Computed values

An ultrathin sheet of monoclinic ordered Sb<sub>2</sub>Se<sub>1.5</sub>Te<sub>1.5</sub> in Pm (1 layer) was studied in HSE06@PBE, where its computed band gap equals 1.12 eV. When bulk Sb2Se1.5Te1.5 (alloy) is measured, the optical gap is 0.09 eV (optical properties). zinc-blende HgSe in F-43m was studied in PBE+D4, where its computed band gap equals 0.00 eV. Measurements on it find a band gap of 0.0 eV (zero-gap material). the monoclinic YNbO<sub>4</sub> (001) surface in P2/c (10.5 Å film) was studied in DFT (LDA), where its computed band gap equals 3.42 eV. Experimentally, YNbO4 (C2/c) has an optical gap of 4.4 eV (at an unstated temperature, from Tauc plots of transmittance, on a single crystal). Within HSE06@PBE, 3R-MoS2 in R3m is found to have a computed band gap of 1.24 eV. Within DFT (LDA), PdNi6AgIn4 in Pmm2 is found to have a computed band gap of 0.00 eV. Within PBE0, In3AlN4 in C2/m is found to have a computed band gap of 2.48 eV. the tetragonal Hf<sub>4</sub>N<sub>3</sub> (100) surface in I4/mmm (6.7 Å film) was studied in DFT-r2SCAN, where its computed band gap equals 0.00 eV. monoclinic ScIn<sub>3</sub>Al<sub>2</sub>N<sub>6</sub> in Cm was studied in HSE03, where its computed band gap equals 2.04 eV.